Computed values

orthorhombic CaScNi2Al4 in Amm2, (010) facet, thickness t = 6.0 Å by DFT-PBEsol => work function 3.86 eV
orthorhombic V5Ru in Cmmm by PET-OMAD-S (machine-learned potential) => volume 12.9 Å³/atom
orthorhombic Cs2SnBrI3 in Immm by hybrid DFT (HSE06) => computed band gap 1.51 eV
hexagonal Zr4SnPN2 in P-6m2, neutral tin vacancy, 32-atom supercell, referenced to the pure elements by DFT-PBEsol => defect formation energy 2.38 eV
monoclinic La8AuZn2 in C2/m, (010) facet, thickness t = 7.8 Å by DFT (r2SCAN) => work function 3.03 eV
monoclinic Cs4Ti3S14 in C2/c, hafnium on the titanium site (8-fold site), substitution level 1/6 by DFT (LDA) => computed widest gap near the Fermi level 1.193 eV, computed gap between filled and empty levels 1.193 eV
Sr2Ir4InGe3 in P-4m2, neutral Ge-on-Ir antisite (site 1 of 3), 30-atom cell, from the pure elements by DFT (r2SCAN) => defect formation energy 1.85 eV
monoclinic Nb2VSe4 in C2/m, (010) facet, thickness t = 8.6 Å by hybrid DFT (HSE06) (remark: not the ground state) => density of states within about 0.2 eV of the Fermi level 0.124 states/eV per atom, spin polarisation near the Fermi level 93.58 %, largest spin moment on one atom 2.524 μB
rhombohedral Sr3Sc4O9 in R3, potassium on the strontium site (site 3 of 3), substitution level 1/6 by HISS (remark: doubtful) => computed widest gap near the Fermi level 4.188 eV, computed gap between filled and empty levels 0.049 eV, net spin moment of the cell 1 μB, largest spin moment on one atom 0.349 μB
tetragonal MgHfBi in I4/mmm, titanium on the hafnium site, substitution level 1/10 by DFT-PBEsol => density of states within about 0.4 eV of the Fermi level 0.465 states/eV per atom
hexagonal Sr3NBi in P6_3/mmc by hybrid DFT (HSE06) => computed smallest direct gap 0.844 eV; vs observed: Sr3NBi (Pm-3m): band gap 0.89 eV (powder, diffuse reflectance)
orthorhombic Co4Ni3 in Immm by DFT-PBEsol (remark: without LO-TO splitting) => top optical phonon 282 cm-1